Experiment gives AlCuO2 (R-3m) a volume of 10.04 Å³/atom (diffraction). At the PBE+D3(BJ) level, AlCuO2 in P4/mmm shows a volume of 10.5 Å³/atom.
At the MACE-MPA-0 (machine-learned potential) level, AgIr6Ni in P-6m2 shows an elastic constant C44 of 72.81 GPa, a Poisson's ratio (Hill average) of 0.346, a longitudinal speed of sound in a polycrystal of 4.719 km/s, a transverse speed of sound in a polycrystal of 2.292 km/s and an elastic Debye temperature of 315.5 K.
According to PBE+U, GdHfMn4 in P6_3/mmc has a volume of 15.7 Å³/atom.
According to PET-OMat-S (machine-learned potential), CoCr2Pd in P4/mmm has an energy of formation of 0.12 eV/atom.
At the PET-OMat-S (machine-learned potential) level, Fe3Li3NbO8 in R-3m (under uniaxial strain of +0.75% in the [0001] direction) shows an energy relative to the unstrained cell of 0.240 meV/atom and a uniaxial stress, positive in tension of 0.942 GPa.
At the DFT (PBE) level, InN4Sc2Y in P4/mmm shows an elastic constant C44 of 131.6 GPa.
According to SCAN, MgO2Sn in P4/nmm has a theoretical smallest direct gap of 2.030 eV.
At the RPBE level, vacancy-ordered double perovskite Cl6Cs2Pb (remark: doubtful) shows a hole mass (harmonic mean over directions) of 2.230 m_e.
Experimentally, unstrained O2Ti (rutile, P42/mnm) has a highest zone-centre phonon of 826 cm⁻¹ (Raman). According to DFT (PBEsol), rutile O2Ti (under uniaxial strain of +2% in the [001] direction) (remark: without LO-TO splitting) has a top optical phonon of 791 cm-1.
At the DFT (PBEsol) level, Al3InO6 in R32 ((0001)-plane biaxial strain: -1%) shows an energy relative to the unstrained cell of 3.126 meV/atom and a mean in-plane stress, positive in tension of -5.110 GPa.
At the PW91 level, Mn2O3 in Cmcm shows a net moment of 1.41 μB/atom.
At the DFT (LDA) level, B2 CoSi shows a net moment of 0.11 μB/atom.
At the DFT (PBEsol) level, NiSi4Ti2Zr in Pm shows a density of 4.934 g/cm³, a mean distance to the nearest neighbour of 2.415 Å, a lattice constant a of 4.932 Å, a lattice constant b of 3.711 Å, a lattice constant c of 6.681 Å and a β of the conventional cell of 99.83 °.
According to PBE+D3(BJ), GeSSe in P3m1 has a shear modulus (Hill average) of 22.61 GPa, a Young's modulus (Hill average) of 56.90 GPa, an elastic constant C12 of 42.24 GPa, an elastic constant C13 of 15.97 GPa, an elastic constant C33 of 32.65 GPa and an elastic constant C44 of 11.02 GPa.
According to DFT (PBEsol), As2Ga4PSb in R3m has a density of 5.151 g/cm³, a mean distance to the nearest neighbour of 2.437 Å, a lattice constant a of 4.044 Å, a lattice constant c of 39.71 Å and a mean distance from the Ga site to its 4 nearest neighbours of 2.480 Å.
At the DFT (PBE) level, In6PAs3Sb2 in P3m1 shows a volume of 25.1 Å³/atom.
According to DFT (PBEsol), F4SrZn in Cmc2_1 (lattice fixed to that of BaZnF4) has a theoretical band gap of 4.30 eV.
According to DFT (r2SCAN), AsMn2 in P4/nmm (ferromagnetic configuration) (remark: doubtful: it includes the strain energy of another functional's geometry) has an energy of formation of -0.25 eV/atom.
In the lab, Nb3Si (Pm-3m) shows a volume of 18.79 Å³/atom (diffraction). According to SevenNet-l3i5 (machine-learned potential), Nb3Si in Pm-3m has a volume of 17.0 Å³/atom.
At the DFT (PBE) level, Hg3SSe3Zn in R3m (lattice fixed to that of Cd3ZnSSe3) shows a mean distance to the nearest neighbour of 2.496 Å and a mean distance from the Hg site to its 4 nearest neighbours of 2.657 Å.
As measured, unstrained VOCl (Pmmn) has a volume of 16.44 Å³/atom (diffraction). At the r2SCAN+rVV10 level, VOCl in Pmmn (+2.25% biaxial strain in the (001) plane) shows a volume of 16.7 Å³/atom.
At the rVV10 level, beta-B2Mo in R-3m shows a density of states within about 0.2 eV of the Fermi level of 0.324 states/eV per atom.
According to SevenNet-l3i5 (machine-learned potential), AlTaCo6 in P4/mmm has an elastic constant C44 of 112.2 GPa, a Poisson's ratio (Hill average) of 0.345, a longitudinal speed of sound in a polycrystal of 5.472 km/s, a transverse speed of sound in a polycrystal of 2.660 km/s and an elastic Debye temperature of 391.2 K.
At the DFT (PBE) level, BGaO2Te in Cc (remark: doubtful: it includes the strain energy of another functional's geometry) shows an energy of formation of -1.11 eV/atom.
At the PBE+D3(BJ) level, Al3Cu in P4/mmm shows an energy of formation of -0.09 eV/atom.
According to DFT (LDA), HfN3TaV in P3m1 has a density of 12.60 g/cm³, a mean distance to the nearest neighbour of 2.131 Å, a lattice constant a of 3.056 Å, a lattice constant c of 7.373 Å and a mean distance from the V site to its 6 nearest neighbours of 2.090 Å.
At the WC level, Al2C2Ca in P2/m (remark: without LO-TO splitting) shows a top optical phonon of 873 cm-1.
At the DFT (PBE) level, Ge2SiSn in C2/m (+2% equibiaxial strain in (001), other strain components zero) shows a theoretical band gap of 0.00 eV.
According to DFT (LDA), BrMoP in P-6m2 has an energy of formation of -0.14 eV/atom.
At the optB88-vdW level, AsK4Li2P in Amm2 ((001)-plane biaxial strain: -1.5%) shows an energy relative to the unstrained cell of 1.571 meV/atom and a mean in-plane stress, positive in tension of -0.608 GPa.
At the DFT (PBEsol) level, BaCaO6Ti2 in P4/mmm ((001)-plane biaxial strain: +1.5%) shows an energy relative to the unstrained cell of 6.166 meV/atom and a mean in-plane stress, positive in tension of 5.340 GPa.
At the DFT (PBE) level, As2BaPd2 in C2/m (lattice fixed to that of BaNi2As2) shows a density of states within about 0.2 eV of the Fermi level of 0.773 states/eV per atom.